Computed values

LDA gives Sc2VN3 in P-3m1 a cell volume per atom of 9.8 Å3/atom. CHGNet 0.3.0 (machine-learned potential) gives hexagonal diamond silicon in P6_3/mmc, no. 194 a cell volume per atom of 20.3 Å3/atom. Experiment gives Si (Fd-3m) a volume of 20.02 Å³/atom (298 K, diffraction).